Computed values

* Ni2In-type Mn₂Sn [P6₃/mmc]: PBEsol density 8.336 g/cm³, mean distance to the nearest neighbour 2.598 Å, lattice constant a 4.425 Å, lattice constant c 5.369 Å, mean distance from the Mn site to its first shell of neighbours 2.814 Å; vs experiment: a = 4.379, c = 5.486 Å (Ni2In type)
* NaAgCl2 [R-3m]: HSE06@PBE calculated smallest direct gap 4.091 eV
* BaSrTi₂O₆ [Pm], biaxially strained by +0.8% in the (100) plane: PBEsol lattice constant a 3.925 Å, lattice constant b 3.965 Å, lattice constant c 7.963 Å, density 5.583 g/cm³, mean distance to the nearest neighbour 2.076 Å, shortest distance from Sr to its first shell of neighbours 2.674 Å
* LiIO3 [P63], +3% uniaxial strain along [0001], other dimensions held: PBEsol calculated band gap 3.4 eV; vs experiment: unstrained LiIO3 (P63): band gap = 4.37 eV (298 K)
* Ca₂Mg₄AsBi₃ [P3m1]: PET-OMAD-S (machine-learned potential) formation energy -0.6 eV per atom
* K₄HgCS [R3m], biaxially strained by -1% in the (0001) plane: PBEsol energy relative to the unstrained cell 1.427 meV/atom, mean in-plane stress, positive in tension -0.448 GPa
* SrZrO₃ [Pnma]: PBEsol lattice constant a 5.816 Å, lattice constant b 8.163 Å, lattice constant c 5.758 Å, density 5.512 g/cm³, mean distance to the nearest neighbour 2.173 Å, shortest distance from O to its first shell of neighbours 2.093 Å; vs experiment: a = 4.1 Å (perovskite, on the paper's own axes), density = 5.48 g/cm³
* SrPbNb2O6 [P4/mmm]: PBE formation energy -2.4 eV per atom
* InBSb₂ [R3m]: r2SCAN+D3(BJ) density of states within about 0.2 eV of the Fermi level 0.156 states/eV per atom, mean Fermi velocity 4.383 10⁵ m/s
* MgZn₂O₃ [P3m1], biaxially strained by -0.75% in the (0001) plane: PBE calculated smallest direct gap 1.223 eV; vs experiment: MgZn2O3 (alloy, P63mc): band gap = 3.99 eV (film, optical transmission)
* ZnGeCSe [I2₁2₁2₁], biaxially strained by +4.5% in the (100) plane: PBEsol lattice constant a 4.657 Å, lattice constant b 5.332 Å, lattice constant c 11.08 Å, density 5.529 g/cm³, mean distance to the nearest neighbour 2.127 Å, shortest distance from Ge to its first shell of neighbours 1.978 Å
* CuHg₃ [Fm-3m]: MACE-MPA-0 (machine-learned potential) formation energy 0.3 eV per atom